Calculated properties

1. monoclinic YScAl$_2$N$_4$ (space group C2), point defect Mg$_{\mathrm{Sc}}$ (site 1 of 2), site fraction 1/4: PBE calculated width of the largest electronic gap close to E$_F$ 1.196 eV, calculated gap between the highest occupied and lowest unoccupied levels 0.000 eV
2. rhombohedral ordered LiTa$_{0.5}$Nb$_{0.5}$O$_3$ (space group R$\bar{3}$), (11$\bar{2}$0) surface, t$_{film}$ = 5.2 Å: HSE06@PBE (remark: doubtful: the cells may differ in a second way, such as a distortion that only some of them made, so their differences needn't come from the stated change) E$_{vac}$ − E$_{CBM}$ 2.2 eV
3. monoclinic ordered Zr$_{0.5}$Ti$_{0.5}$O$_2$ (space group P2/c), (001) surface, t$_{film}$ = 10.3 Å: HSEsol VBM depth below vacuum 7.3 eV
4. rhombohedral Ge$_5$Si$_7$ (space group R3), point defect v$_{\mathrm{Si}}$[0] (next to 1 Ge and 3 Si), supercell of 24 atoms, under silicon-rich conditions: PBEsol defect formation enthalpy ΔH$_f$ 3.2 eV
5. trigonal Cd$_3$SSe$_2$ (space group P$\bar{3}$m1), point defect In$_{\mathrm{Cd}}$ (next to 6 Se), site fraction 1/12: revPBE+D3(BJ) density of states within about 0.4 eV of the Fermi energy 0.073 states/eV per atom
6. Pb4SnSe5 (space group I4/mmm), (100) surface, 4.3 Å film: LDA avg. NN distance r$_{NN}$ 2.774 angstrom, geometric slab thickness excluding atomic radii 2.179 angstrom, smallest interatomic separation 2.735 angstrom
7. cubic EuOs$_4$Sb$_{12}$ (space group Im$\bar{3}$), point defect v$_{\mathrm{Sb}}$[0], 34-atom simulation cell, with respect to the elemental phases: PBE defect formation enthalpy ΔH$_f$ 2.5 eV
8. orthorhombic ordered ThSi$_{0.5}$Ge$_{0.5}$ (space group Pmc2$_1$), (010) surface, t$_{film}$ = 17.6 Å: r2SCAN avg. NN distance r$_{NN}$ 2.893 angstrom, geometric slab thickness excluding atomic radii 16.20 angstrom, smallest interatomic separation 2.642 angstrom
9. trigonal TiAsCl (space group P3m1), point defect Li$_{\mathrm{i}}$[0], 27-atom supercell at +1% (0001) epitaxial strain: vdW-DF (remark: doubtful) cell spin magnetic moment 0.223 μ_B, maximum local spin moment 0.028 μ_B
10. rutile MoO2 (space group P42/mnm), (100) surface, 4.7 Å film: SevenNet-0 (machine-learned potential) E$_{surf}$ 1.2 J m-2
11. orthorhombic ordered In$_{0.5}$Al$_{0.5}$P (space group Pmc2$_1$), (010) surface, t$_{film}$ = 13.8 Å: HSE03 calculated electronic band gap 2.0 eV [expt.: In0.5Al0.5P (zincblende random alloy, F-43m): smallest direct gap 2.6 eV (film, low-temperature optical absorption)]
12. orthorhombic HfZrTiN$_3$ (space group Imm2), (010) surface, t$_{film}$ = 4.4 Å: PBEsol avg. NN distance r$_{NN}$ 2.140 angstrom, geometric slab thickness excluding atomic radii 2.441 angstrom, smallest interatomic separation 2.108 angstrom
13. NaCl-type barium sulfide, (110) surface, t$_{film}$ = 6.7 Å: PBE VBM depth below vacuum 3.3 eV [expt.: BaS (cubic, Fm-3m): ionisation energy 4.9 eV (298 K, photoelectric threshold)]
14. lautite (CuAsS), point defect As$_{\mathrm{i}}$[0], supercell of 24 atoms: LDA (remark: doubtful) density of states within about 0.4 eV of the Fermi energy 0.193 states/eV per atom
15. BaSnS2 (space group P21/c), (010) surface, 18.1 Å film: PBEsol E$_{vac}$ − E$_{CBM}$ 2.1 eV
16. trigonal NiAgIn$_3$ (space group P3m1): PET-OMat-S (machine-learned potential) K$_0$ 68 GPa
17. tetragonal Fe$_2$Co$_3$ (space group I4/mmm), (001) surface, t$_{film}$ = 7.1 Å: PBE E$_{surf}$ 2.4 J m-2
18. trigonal NbMoC$_2$ (space group P$\bar{3}$m1), point defect Nb$_{\mathrm{Mo}}$[0], supercell of 36 atoms: PBEsol density of states within about 0.4 eV of the Fermi energy 0.567 states/eV per atom
19. tetragonal tin ditelluride (SnTe$_2$) (space group I4$_1$/amd), point defect Cu$_{\mathrm{i}}$[0], supercell of 24 atoms: r2SCAN density of states within about 0.4 eV of the Fermi energy 0.519 states/eV per atom
20. stishovite (silica) (space group P4$_2$/mnm), point defect N$_{\mathrm{O}}$, 12.5% N doping, +1% biaxial strain in the (001) plane: PBEsol a 4.236 angstrom, mean dopant-site bond length (CN = 3) 1.813 angstrom, relative change in volume per atom 1.050 %
21. orthorhombic ordered AlP$_{0.2}$As$_{0.6}$Sb$_{0.2}$ (space group Imm2), (010) surface, t$_{film}$ = 8.2 Å: PET-MAD-S 1.6+D3(BJ) (machine-learned potential) E$_{surf}$ 0.9 J m-2
22. tetragonal La$_3$YO$_4$I$_4$ (space group I4mm): PBE+D3(BJ) highest Gamma-point phonon wavenumber of the calculated cell 523.9 cm⁻¹, mixing energy relative to LaOI and YOI in the P4/nmm structure 9.613 meV/atom, reciprocal of the direction-averaged inverse hole effective mass 0.640 m_0, isotropic shear modulus μ (Hill approximation) 23.14 GPa, VRH Young's modulus 56.25 GPa, ν$_{VRH}$ 0.215
23. tetragonal LaNi$_2$SnSi (space group I4mm): LDA (remark: doubtful: it includes the strain energy of another functional's geometry) ΔE$_f$ -0.7 eV per atom
24. PrNi2B2C (space group I4/mmm), (100) surface, 7.2 Å film: PBEsol calculated electronic band gap 0.0 eV [expt.: bulk PrNi2B2C (I4/mmm): band gap 0 eV (metallic, no gap)]
25. monoclinic InGaAlAs$_3$ (space group Pm): PET-OMat-S+D3(BJ) (machine-learned potential) mean atomic volume 25 Å³ per atom
26. hexagonal ZrMoN$_2$ (space group P$\bar{6}$m2): PET-MAD-S 1.6 (machine-learned potential) K$_0$ 217 GPa
27. wurtzite magnesium selenide, (11$\bar{2}$0) surface, t$_{film}$ = 8.4 Å: revTPSS E$_{vac}$ − E$_{CBM}$ 3.2 eV
28. rhombohedral ordered Cd$_{0.25}$Hg$_{0.25}$Zn$_{0.5}$S (space group R3m), point defect Sb$_{\mathrm{S}}$ (next to 3 Hg and 1 Zn), site fraction 1/16: WC (remark: doubtful: the moment doesn't fit the electron count, so bands are partly filled on this k-mesh) calculated gap between the highest occupied and lowest unoccupied levels 0.000 eV
29. A15 Nb$_3$Pb (space group Pm$\bar{3}$n): PBEsol mean atomic volume 19 Å³ per atom [expt.: volume 18.30 Å³/atom (diffraction)]
30. monoclinic CuTe$_2$Cl (space group P2$_1$/c), nanosheet, 3-layer-thick film: PBE+D3(BJ) avg. NN distance r$_{NN}$ 2.435 angstrom, z$_{max}$ − z$_{min}$ of the atomic positions 13.50 angstrom, mean layer spacing 5.305 angstrom
31. orthorhombic PbSiO$_4$ (space group Pmn2$_1$), (100) surface, t$_{film}$ = 7.5 Å: LDA avg. NN distance r$_{NN}$ 1.858 angstrom, geometric slab thickness excluding atomic radii 6.788 angstrom, smallest interatomic separation 1.614 angstrom
32. monoclinic Pb$_2$Si$_3$C$_5$ (space group C2), (100) surface, t$_{film}$ = 3.7 Å: HSE06@PBE calculated min. direct gap 1.067 eV